Calculated properties

Calculations on a neutral Ni interstitial in NaNiO6I (P312) (27-atom cell) with DD-RSH-CAM yield a theoretical widest band gap in the vicinity of the Fermi level of 3.020 eV, a theoretical HOMO-LUMO gap of 3.020 eV, a net magnetic moment of the simulation cell (spin only) of 4 Bohr magnetons and a maximum local spin moment of 1.266 Bohr magnetons. Experimentally, undoped BiO4Ta (P-1) has a band gap of 2.77 eV (powder, UV-visible diffuse reflectance). Calculations on a niobium atom occupying a tantalum lattice site (NbTa) (site 1 of 2) in BiO₄Ta (P-1, No. 2) (1 in every 4 substituted) with HISS yield a theoretical widest band gap in the vicinity of the Fermi level of 4.731 eV and a theoretical HOMO-LUMO gap of 4.731 eV. With LAK, we obtain for Ba₃O₆Se (R-3, No. 148) a theoretical widest band gap in the vicinity of the Fermi level of 3.724 eV and a theoretical HOMO-LUMO gap of 3.724 eV. Calculations on CsYbI3 (Pnma) with HSE (remark: doubtful) yield a theoretical widest band gap in the vicinity of the Fermi level of 3.370 eV and a theoretical HOMO-LUMO gap of 3.370 eV. With HSE, we obtain for a neutral interstitial lithium atom (Liᵢ) in CdO₈Sn₂Zn₃ (R-3m, No. 166) (simulation box of 28 atoms) a theoretical widest band gap in the vicinity of the Fermi level of 1.585 eV and a theoretical HOMO-LUMO gap of 0.000 eV. With HSE06+D3(BJ), we obtain for Ga₈SSe₆Te (P3m1, No. 156) a theoretical widest band gap in the vicinity of the Fermi level of 1.266 eV and a theoretical HOMO-LUMO gap of 1.266 eV. As measured, undoped GaSe (P63/mmc) has a band gap of 1.98 eV (295 K, optical absorption). Calculations on a nickel atom occupying a selenium lattice site (NiSe) in 2H β-GaSe (1 in every 16 substituted) with HSEsol yield a theoretical widest band gap in the vicinity of the Fermi level of 1.077 eV and a theoretical HOMO-LUMO gap of 1.077 eV. With HSE12s, we obtain for a neutral missing gallium atom (VGa) (site 5 of 7) in As₄Ga₇P₃ (R3m, No. 160) (simulation box of 42 atoms) (remark: doubtful: the moment doesn't fit the electron count, so bands are partly filled on this k-mesh) a theoretical widest band gap in the vicinity of the Fermi level of 0.867 eV, a theoretical HOMO-LUMO gap of 0.000 eV, a net magnetic moment of the simulation cell (spin only) of 2.679 Bohr magnetons and a maximum local spin moment of 0.452 Bohr magnetons. Calculations on Ag₂NaPS₄ (I-42m, No. 121) with r²SCAN yield a theoretical widest band gap in the vicinity of the Fermi level of 2.033 eV and a theoretical HOMO-LUMO gap of 2.033 eV. Calculations on a rhodium atom occupying an iron lattice site (RhFe) in Fe₂K₃NaO₈ (P-3m1, No. 164) (1 in every 6 substituted) with DD-RSH-CAM (remark: doubtful: the run may have ended in a false, metastable or unconverged electronic or spin state) yield a theoretical widest band gap in the vicinity of the Fermi level of 2.160 eV, a theoretical HOMO-LUMO gap of 0.000 eV and a net magnetic moment of the simulation cell (spin only) of 11 Bohr magnetons. Experiment gives undoped TeO3 (VF3-type rhombohedral (phase I, beta-TeO3), R-3c) a band gap of 3.25 eV (powder). With DD-RSH-CAM, we obtain for Ta substituting for Te in TeO3 (P6322) (1 in 12) (remark: doubtful: the run may have ended in a false, metastable or unconverged electronic or spin state) a theoretical widest band gap in the vicinity of the Fermi level of 1.488 eV and a theoretical HOMO-LUMO gap of 0.000 eV. Calculations on Cd substituting for Mg in MgBeSi2P4 (I-4) (1 in 4) with GW (G0W0@r²SCAN) yield a theoretical widest band gap in the vicinity of the Fermi level of 2.024 eV and a theoretical HOMO-LUMO gap of 2.024 eV. Calculations on CdMg₄O₆Zn (Cm, No. 8) with HSE06@PBE yield a theoretical widest band gap in the vicinity of the Fermi level of 3.413 eV and a theoretical HOMO-LUMO gap of 3.413 eV. With GW (G0W0@r²SCAN), we obtain for Bi₂O₄Sr (R-3m, No. 166) a theoretical widest band gap in the vicinity of the Fermi level of 3.294 eV and a theoretical HOMO-LUMO gap of 3.294 eV. Calculations on Cl₆MnNa₂Pb (R3, No. 146) with r²SCAN+rVV10 yield a theoretical widest band gap in the vicinity of the Fermi level of 3.284 eV and a theoretical HOMO-LUMO gap of 3.284 eV. In the lab, AgAlO2 (Pna21) shows an optical gap of 2.95 eV (at an unstated temperature, on a powder). Calculations on Li substituting for Al in AgAlO2 (Pna21) (1 in 8) with HSEsol yield a theoretical widest band gap in the vicinity of the Fermi level of 1.240 eV, a theoretical HOMO-LUMO gap of 0.605 eV, a net magnetic moment of the simulation cell (spin only) of 2 Bohr magnetons and a maximum local spin moment of 0.319 Bohr magnetons.